{"compound": "monoclinic PdPt3GeSi3", "space_group": "Pm, No. 6", "system": "uniaxial strain ε = -1.2% along [010]", "method": "GGA-PBEsol", "volume [Å³ per atom]": 15}
{"compound": "tetragonal SnCaS3", "space_group": "P4mm, No. 99", "system": "in the CaTiS3 lattice", "method": "GGA-PBE", "density of states within about 0.2 eV of the Fermi level [states/eV per atom]": 0.141}
{"compound": "rhombohedral BiZnF6", "space_group": "R-3, No. 148", "system": "uniaxial strain ε = -2.4% along [0001]", "method": "PET-MAD-S 1.6 (machine-learned potential)", "remark": "doubtful: it relaxed to a cell whose proportions differ from the given one's by over 8%", "energy relative to the unstrained cell [meV/atom]": 1.041, "uniaxial stress, positive in tension [GPa]": -0.906}
{"compound": "tetragonal NiSr2TeO6", "space_group": "I4/m, No. 87", "method": "WC", "remark": "not the ground state", "largest spin moment on one atom [μB]": 1.567}
{"compound": "tetragonal WTiO5", "space_group": "I4mm, No. 107", "system": "under 16 GPa", "method": "r²SCAN", "change in volume [%]": -12.06}
{"compound": "YAl2Si2", "space_group": "P-3m1", "method": "r2SCAN+rVV10", "density of states within about 0.2 eV of the Fermi level [states/eV per atom]": 0.300}
{"compound": "monoclinic In2HgAs2Br2", "space_group": "C2, No. 5", "method": "GGA-PBE", "mean electron effective mass [electron masses]": 0.29}
{"compound": "Sn2CGe", "space_group": "Pm", "method": "GGA-PBEsol", "remark": "doubtful", "density of states within about 0.2 eV of the Fermi level [states/eV per atom]": 0.383}
{"compound": "trigonal AlGaInP3", "space_group": "P3m1, No. 156", "system": "(0001) in-plane biaxial strain of -3%, no out-of-plane cell relaxation", "method": "GGA-PBE", "calculated smallest direct gap [eV]": 1.241}
{"compound": "L12 PdFe3", "system": "pressure: 3 GPa, input structure: P4/mmm", "method": "GGA-PBE", "density of states within about 0.2 eV of the Fermi level [states/eV per atom]": 1.097, "mean Fermi velocity [10⁵ m/s]": 2.850, "spin polarisation near the Fermi level [%]": -75.29, "largest spin moment on one atom [μB]": 2.699, "enthalpy relative to the Pm-3m structure [meV/atom]": 0.01}
{"compound": "AlNO4", "space_group": "P3221", "method": "r²SCAN", "remark": "doubtful: it includes the strain energy of another functional's geometry", "formation energy [eV per atom]": -1.1}
{"compound": "orthorhombic Zn4PtFeMn2", "space_group": "Pmmm, No. 47", "system": "uniaxial strain ε = +1% along [100]", "method": "GGA-PBEsol", "lattice constant a [Å]": 2.731, "lattice constant b [Å]": 5.328, "lattice constant c [Å]": 7.209, "density [g/cm³]": 9.853, "mean distance to the nearest neighbour [Å]": 2.605, "shortest distance from Pt to its first shell of neighbours [Å]": 2.659}
{"compound": "trigonal Ga2AgLiO4", "space_group": "P3m1, No. 156", "system": "uniaxial strain ε = -2.4% along [0001]", "method": "GGA-PBEsol", "mean transverse strain [%]": 0.725}
{"compound": "orthorhombic ordered Ge0.25Si0.75O2", "space_group": "Cmmm, No. 65", "system": "ε_biax = -1.5% in the (010) plane", "method": "rigid-ion Morse (force field)", "energy relative to the unstrained cell [meV/atom]": 8.517, "mean in-plane stress, positive in tension [GPa]": -10.86}
{"compound": "trigonal ordered Ga0.5Al0.5P", "space_group": "P3m1, No. 156", "method": "GGA-PBE", "static dielectric constant": 12}
{"compound": "rhombohedral Y3LaO6", "space_group": "R3, No. 146", "system": "(0001) in-plane biaxial strain of -1.5%, no out-of-plane cell relaxation", "method": "HSE06@PBE", "calculated band gap [eV]": 6.1}
{"compound": "TiZrMoS6", "system": "2D sheet", "method": "r²SCAN", "calculated band gap [eV]": 0.0}
{"compound": "InGaSeTe", "system": "sheet, +1.2% biaxial strain in its plane", "method": "AM05", "remark": "doubtful", "electron affinity [eV]": 4.4}
{"compound": "orthorhombic ordered Sn0.5Ge0.5N", "space_group": "Ima2, No. 46", "method": "HSE06@PBE", "calculated band gap [eV]": 1.1}
{"compound": "rhombohedral lanthanum chromite", "space_group": "R-3c, No. 167", "method": "PBE+U", "largest spin moment on one atom [μB]": 2.578, "measured": "LaCrO3 (Pnma): ordered moment = 2.49 μB (powder, for Cr, neutron diffraction)"}
{"compound": "rhombohedral PtSiCSn", "space_group": "R3m, No. 160", "system": "in the PbSiCSn lattice", "method": "GGA-PBE", "mean Fermi velocity [10⁵ m/s]": 6.073}
{"compound": "monoclinic GaInSiO4", "space_group": "C2/m, No. 12", "method": "LAK", "remark": "doubtful: it includes the strain energy of another functional's geometry", "formation energy [eV per atom]": -2.0}
{"compound": "trigonal ReTiSe3Te", "space_group": "P3m1, No. 156", "system": "under 6 GPa", "method": "rev-vdW-DF2", "density of states within about 0.2 eV of the Fermi level [states/eV per atom]": 0.880}
{"compound": "ferroelectric lithium tantalate", "space_group": "R3c, No. 161", "method": "GGA-PBEsol", "remark": "without LO-TO splitting", "highest zone-center phonon frequency [cm⁻¹]": 903}
{"compound": "Cr3Si-type Nb3Sb", "system": "uniaxial strain ε = +2% along [110]", "method": "GGA-PBE", "volume [Å³ per atom]": 19, "measured": "unstrained Nb3Sb (Pm-3n): volume = 18.24 Å³/atom (diffraction)"}
{"compound": "rhombohedral TaTiC2", "space_group": "R-3m, No. 166", "system": "shear strain of +1.8% between the [11-20] and [0001] directions", "method": "LDA", "calculated band gap [eV]": 0.0}
{"compound": "SrAl4", "space_group": "I4/mmm", "system": "-1.5% biaxial strain in the (110) plane", "method": "PET-MAD-S 1.6 (machine-learned potential)", "volume [Å³ per atom]": 22}
{"compound": "1T-HfSe2", "space_group": "P-3m1", "system": "-1.5% uniaxial strain along [11-20]", "method": "r2SCAN+rVV10", "volume [Å³ per atom]": 25}
{"compound": "tetragonal Ba4RbSb3O", "space_group": "I4/mcm, No. 140", "method": "MACE-MPA-0+D3(BJ) (machine-learned potential)", "volume [Å³ per atom]": 35}
{"compound": "tetragonal CuCoTi2", "space_group": "P4/mmm, No. 123", "system": "ε_biax = +1% in the (100) plane", "method": "r²SCAN", "net magnetic moment [μB per atom]": 0.0}
{"compound": "rhombohedral CdK4P2", "space_group": "R-3m, No. 166", "method": "HSE06@PBE", "calculated band gap [eV]": 1.4}
{"compound": "rhombohedral Nb2BaP2O11", "space_group": "R-3m, No. 166", "method": "PET-OMat-S+D3(BJ) (machine-learned potential)", "bulk modulus [GPa]": 80}